## Zr6Fe17Pt6 (Fm-3m)
a learned potential, on a structure that the potential relaxed and DFT didn't results
volume after relaxation with a machine-learning interatomic potential instead of DFT: 14.85 Å³ per atom
energy of formation ΔEf from a machine-learned interatomic potential at the geometry optimized with that potential rather than DFT: -0.267 eV/atom
ML-potential decomposition energy (negative if stable, structure relaxed by the potential and not by DFT): 190 meV atom⁻¹

## Ni3FeO4 (Cmmm)
r2SCAN+U results
atomic volume: 9.4 Å³ per atom

## Li2MnO2 (P-3m1)
r²SCAN results
bulk modulus K: 116 GPa

## ZrFe6Ge6 (P6/mmm)
GGA-PBE results
largest atomic magnetic moment: 2.02 Bohr magnetons
magnetisation μ0M: 0.00 T
abs(P(EF)): 0.0 %
min(E_non-FM) − EFM: -39 meV per magnetic atom
observed: ordered moment 1.96 μB (for Fe, 2 K, powder neutron diffraction)

## Mn2PtTe3I2 (P63/mmc), transition: Néel
r2SCAN linear response results
mean-field T_N from linear-response exchange constants: 299 K
Curie-Weiss temperature from linear response: -314 K
energy width of the spin-wave dispersion from a linear-response (LR) calculation: 32 meV
spin-wave velocity (linear response): 9.4 km s⁻¹

## FeNbI6 (P-31m)
HSE results
Eg^HSE06: 0.88 eV

## K2Ni2F9 (P3m1)
r2SCAN+U results
largest atomic magnetic moment: 2.08 Bohr magnetons
magnetisation μ0M: 0.19 T

## Li3La3As4 (I-43d)
r2SCAN+rVV10 results
calculated bandgap energy: 0.67 eV